Computed values

Crystal  Space group  System  Functional  Remark  Volume [Å³/atom]  observed
TaNbPb2O6  P4/mmm, No. 123  at 12 GPa  PBEsol  -  12.5  -
BiNiNb2  P21/m, No. 11  -  r2SCAN  -  18.3  -
C6N6Se3  P21/m, No. 11  -  rVV10  -  16.1  C6N6Se3 (Pbca): volume 20.38 Å³/atom (diffraction)
Al4In2P3Sb3  P3m1, No. 156  -2% biaxial strain in the (0001) plane  PET-MAD-S 1.6 (machine-learned potential)  -  25.7  -
Ti5Te4  I4/m, No. 87  -  PBEsol  -  20.6  volume 21.65 Å³/atom (diffraction)
Sn3Pb3S2Te4  Pm  -  HSE06  -  31.2  -
åkermanite (dicalcium magnesium disilicate)  -  -  PBEsol  -  12.7  volume 12.81 Å³/atom (300 K, diffraction)
Ga9Mn3Y  C2/m, No. 12  +3% uniaxial strain along [001]  PBEsol  -  15.2  -
C4H6O2S2  P-1, No. 2  -  SevenNet-0+D3(BJ) (machine-learned potential)  doubtful: it relaxed to a cell whose proportions differ from the given one's by over 8%  10.6  volume 10.92 Å³/atom (153 K, diffraction)
GaRuCaBaO6  F-43m, No. 216  -  rVV10  not the ground state  12.6  -
CrTi3C2N2  P-6m2  -  PBEsol  -  9.6  -
SnGe2SiO8  Cmmm, No. 65  -0.8% uniaxial strain along [010]  rigid-ion Morse (force field)  -  9.7  -
PbSrSe2  P4/mmm, No. 123  -  PET-OMat-S (machine-learned potential)  -  30.7  -
Sn2Hg2STe3  Pmmm, No. 47  -  AM05  -  27.4  -
Sc2Te3  R-3c  -  PBEsol  -  29.2  Sc2Te3 (Fddd): volume 29.41 Å³/atom (298 K, diffraction)
Ag7Cu  Fm-3m, No. 225  +2% biaxial strain in the (100) plane  GFN1-xTB (tight binding)  -  18.7  -
Cd3Ir2Sc3  P-62m, No. 189  -  PBEsol  -  18.9  -
SiZr2N  Immm, No. 71  -  r2SCAN  -  15.7  -
FeHfBa2O6  Fm-3m, No. 225  -  PBEsol  -  12.6  -
vanadium dioxide  C2/m, No. 12  -  r2SCAN  -  10.2  VO2 (P21/c): volume 9.79 Å³/atom (diffraction)
AlCuIr  Imma, No. 74  -  PBEsol  -  13.9  -
TiLaNO2  I212121, No. 24  -  PET-MAD-S 1.6 (machine-learned potential)  -  12.3  -
rhombohedral graphite (carbon)  R-3m, No. 166  at 4 GPa  vdW-DF3-opt1  -  8.1  C (R-3m) at ambient pressure: volume 8.74 Å³/atom (diffraction)
C6H12AgN2O8  P-1, No. 2  +1.2% biaxial strain in the (001) plane  rVV10  -  9.3  -